First-principles data

When unstrained S2Sn (CdI2 type (C6), P-3m1) is measured, the smallest direct gap is 2.88 eV (direct transition, optical absorption). With HSE06@PBE, we obtain for 2H-S2Sn (P-3m1) (uniaxially strained by -3% along [11-20], zero transverse strain) a calculated smallest valence-to-conduction band gap at the same k-point of 2.704 eV.
Calculations on C2K2Pt (P-3m1) ((11-20) in-plane biaxial strain of +3%) with PBEsol yield a calculated smallest valence-to-conduction band gap at the same k-point of 1.067 eV.
In the lab, BN (hexagonal (h-BN), P63/mmc) shows a smallest direct gap of 6.4 eV (film, 300 K, photocurrent spectroscopy). With LDA, we obtain for h-BN (P63/mmc) (-2.4% uniaxial strain along [1-100]) (remark: doubtful: the cells may differ in a second way, such as a distortion that only some of them made, so their differences needn't come from the stated change) a calculated smallest valence-to-conduction band gap at the same k-point of 3.435 eV.
Calculations on GeSi3 (Pmn21) ((001) in-plane biaxial strain of +1.5%) with GW (G₀W₀@PBE) (remark: doubtful: the step to a band edge, which was taken from another method's bands, may not hold here) yield a calculated smallest valence-to-conduction band gap at the same k-point of 0.842 eV.
Calculations on CdHgSe2 (P3m1) (keeping the CdHgS2 lattice) with HSE06 yield a calculated smallest valence-to-conduction band gap at the same k-point of 0.816 eV.
Calculations on S4SnTi (P-3m1) ((0001) in-plane biaxial strain of +0.8%) with GW (G₀W₀@PBE) yield a calculated smallest valence-to-conduction band gap at the same k-point of 1.521 eV.
Measurements on CdSe2Zn (alloy, F-43m) find a band gap of 2.1 eV (experimental value quoted from Adachi's 2009 compilation). With HSE06, we obtain for CdSe2Zn (P3m1) a calculated smallest valence-to-conduction band gap at the same k-point of 1.827 eV.
With PBE0, we obtain for Al4SSe2Te (P3m1) ((0001) in-plane biaxial strain of +1.5%) a calculated smallest valence-to-conduction band gap at the same k-point of 2.817 eV.